Calculated properties

| Crystal | Space group | Functional | Calculated band gap [eV] | lab value |
|---|---|---|---|---|
| Ac3 Sb1 Te3 | R3c | HSE06 | 1.28 | - |
| Fe1 O8 Rb1 Ti3 | Cm | r2SCAN | 2.21 | - |
| Cl6 Mn1 Pd1 Rb2 | P4/mmm | r2SCAN+U+rVV10 | 0.91 | - |
| F5 H3 Na2 | Cm | HSE06 | 9.14 | - |
| Br4 I8 Sc2 Sn3 | P1̄ | HSE06 | 2.57 | - |
| I1 Ir1 Se1 | P3m1 | HSE06 | 1.23 | - |
| ordered Hf₀.₅Ti₀.₅NCl | P2₁/m | DD-r2SCANH with spin-orbit coupling | 2.46 | - |
| Cl1 K1 O4 | P4̄ | PBE | 5.35 | Cl1 K1 O4 (Pnma): band gap = 6.0 eV (approximate value) |
| Mn5 P2 Se2 | P4̄m2 | r2SCAN | 0.70 | - |
| Ag1 Fe1 Se2 | Pna2₁ | r2SCAN | 0.63 | Ag1 Fe1 Se2 (phase not stated): band gap = 0.3 eV |
| Ba1 Bi2 Sr2 | P3̄m1 | r2SCAN+rVV10 | 1.33 | - |
| Fe3Se4 | P-42m | HSE06 | 1.62 | Fe3Se4 (C2/m): band gap = 0 eV (metallic, no gap) |
| Ba1 Ge1 Hg1 Se4 | Ama2 | HSE06 | 2.12 | optical gap = 2.49 eV (at an unstated temperature) |
| Cs1 Cu3 O4 | P4/mmm | HSE06 | 2.31 | - |
| antifluorite Mg₂Si | - | evGW0 | 0.81 | band gap = 0.77 eV (antifluorite, 0 K, indirect) |
| F1 Rh1 Te1 | P6₃/mmc | HSE06 | 1.55 | - |
| K2 S1 Se1 Sn1 | Pnma | HSE06 | 1.14 | - |
| Al1 Li3 S4 Zn1 | Pna2₁ | r2SCANh | 4.77 | - |
| B1 Ta1 W1 | P4/mbm | HSE06 | 0.00 | - |
| Mg4CdZnN4 | Cmmm | HSE06 | 2.36 | - |
| K1 Lu1 O2 | R3̄m | r2SCAN+rVV10 | 4.16 | - |
| BaZrBi | I4/mmm | r2SCAN | 0.00 | - |
| Be1 Ir1 La1 Pt1 Si1 | P4/nmm | PBE | 0.00 | - |
| Na1 Se4 Tl3 | P4/mcc | HSE06 | 1.55 | - |
| Ba1 Ni1 O2 | Cmcm | HSE06 | 2.61 | - |
| KLi2FeO4 | I-42m | PBE | 0.56 | - |
| PbCuO2 | Pmma | r2SCAN | 0.13 | - |
| Yb2MgI6 | P-31m | HSE06 | 2.91 | - |
| β-ZrNCl | - | rev-vdW-DF2 | 1.75 | band gap = 2.5 eV |
| Ca3SiH2 | Pnma | an optimally tuned hybrid | 0.89 | - |
| Al1 F5 Mg1 | Cm | HSE06 | 9.36 | - |
| As2 Cs1 Fe1 Zn1 | P4/nmm | r2SCAN | 0.00 | - |